Sr₂SbBr (R3̄m), (112̄0) surface, 7.1 Å film / HSE / electron affinity 2.9 eV
Ca2CuFeO3Se (P4/nmm) / GGA-PBEsol / lattice constant a 3.796 Å / lattice constant c 15.16 Å / density 4.965 g/cm³ / mean distance to the nearest neighbour 2.149 Å / shortest distance between two atoms 1.905 Å; vs observed: a = 3.864, c = 15.315 Å (300 K, synchrotron powder X-ray diffraction)
Ga₃AlSe₃S (P3m1) / HSE06+D3(BJ) / calculated widest gap near the Fermi level 1.807 eV / calculated gap between filled and empty levels 1.807 eV
lanthanum rhodium aluminum germanide (La₃RhAl₃Ge₂) (P31m), neutral missing germanium atom, 27-atom cell, from the pure elements / HSE (remark: doubtful: it includes the strain energy of another functional's geometry) / formation energy 2.3 eV